{"formula": "Mo3CrN4", "sg": "P-6m2, No. 187", "xc": "DFT-PBEsol", "remark": "doubtful", "DOS near EF (about ±0.4 eV) [states/eV per atom]": 0.549}
{"formula": "ε-Fe (10-11)", "case": "11.2 Å thick layer", "xc": "PET-OMAD-S (machine-learned potential)", "specific surface energy [J m⁻²]": 3.17, "expt.": "Fe (Im-3m): mean surface energy 1.95 J/m² (in ultra high vacuum or helium)"}
{"formula": "SiGe", "sg": "Imm2, No. 44", "case": "neutral V_Si (site 4 of 5), 30 atoms/cell", "xc": "DFT-PBEsol", "average outward displacement of the defect's nearest neighbors [angstrom]": -0.259, "largest displacement of a host atom [angstrom]": 0.322}
{"formula": "Fe4Co", "sg": "C2/c, No. 15", "xc": "revPBE", "DOS near EF (about ±0.2 eV) [states/eV per atom]": 1.307}
{"formula": "WTeSe", "case": "sheet", "xc": "PET-MAD-S 1.6+D3(BJ) (machine-learned potential)", "E_mix (reference: WTe2 and WSe2 sheets of the same type) [meV/atom]": -19.93}
{"formula": "PbCdSSe", "sg": "R3m, No. 160", "case": "neutral V_Pb, 28-atom host supercell, chemical potentials taken from the elemental phases", "xc": "DFT-PBEsol", "remark": "doubtful: it includes the strain energy of another functional's geometry", "formation enthalpy [eV]": 2.62}
{"formula": "CuPt-ordered InGaAs2", "sg": "R3m", "case": "(11-20) surface, 4.2 Å film", "xc": "DFT-r2SCAN", "valence band maximum below the vacuum level [eV]": 5.40}
{"formula": "B6N3As2P (10-10)", "sg": "P31m, No. 157", "case": "8.9 Å thick layer", "xc": "DFT-PBE", "computed VBM–CBM gap [eV]": 0.35}
{"formula": "Ga2AlP2As (010)", "sg": "Cm, No. 8", "case": "7.8 Å thick layer", "xc": "DFT (LDA)", "electron affinity [eV]": 4.35}
{"formula": "zinc blende GaSb (110)", "sg": "F-43m, No. 216", "case": "8.6 Å thick layer", "xc": "DFT (LDA)", "specific surface energy [J m⁻²]": 0.64}
{"formula": "anosovite-type Ta3N5", "xc": "DFT-PBEsol", "V/N [A^3/atom]": 12.7, "expt.": "volume 12.73 Å³/atom (diffraction)"}
{"formula": "IrCo (11-20)", "sg": "R-3m, No. 166", "case": "4.0 Å thick layer", "xc": "DFT-PBE", "remark": "not the ground state", "net magnetic moment μ [μB/atom]": 0.91}